Calculated properties

[GGA-PBEsol] SrCoO₆Br in P312, no. 149: average volume per atom = 12.4 Å³ per atom
[MACE-MPA-0 (machine-learned potential)] Al-Au-Cu compound Al₂AuCu₉ in P3̄m1, no. 164: average volume per atom = 12.9 Å³ per atom
[HSE] NaPtPS₄ in I4/mcm, no. 140: average volume per atom = 24.5 Å³ per atom
[PET-OMAD-S (machine-learned potential)] A15 Nb₃Pt in Pm3̄n, no. 223: average volume per atom = 16.9 Å³ per atom; vs observed: volume 16.96 Å³/atom (diffraction)
[GFN1-xTB (tight binding)] Ga₆NP₂As₃ in P3m1, no. 156: average volume per atom = 21.6 Å³ per atom
[HSE] TaNbVSi₆ (tantalum niobium vanadium silicide) in P2, no. 3: average volume per atom = 13.8 Å³ per atom
[PET-OMat-S (machine-learned potential)] Zn₂GeS₄ in I4̄2m, no. 121: average volume per atom = 22.0 Å³ per atom
[SOGGA] Ti₂NbN₃ (titanium niobium nitride) in I4/mmm, no. 139: average volume per atom = 9.7 Å³ per atom
[GFN1-xTB (tight binding)] SiC (silicon carbide) in Pmm2, no. 25: average volume per atom = 11.6 Å³ per atom; vs observed: SiC (R3m): volume 10.33 Å³/atom (diffraction)
[MACE-MPA-0 (machine-learned potential)] Li₁₂Bi₃Sb (lithium bismuth antimonide) in Pm3̄m, no. 221: average volume per atom = 18.6 Å³ per atom
[HSEsol+SOC] Y₂Ni₂Te (yttrium nickel telluride) in P6̄m2, no. 187, +1% biaxial strain in the (0001) plane: average volume per atom = 21.8 Å³ per atom
[GGA-PBEsol] YCu₄Si₂ (yttrium copper silicide) in I4/mmm, no. 139: average volume per atom = 13.8 Å³ per atom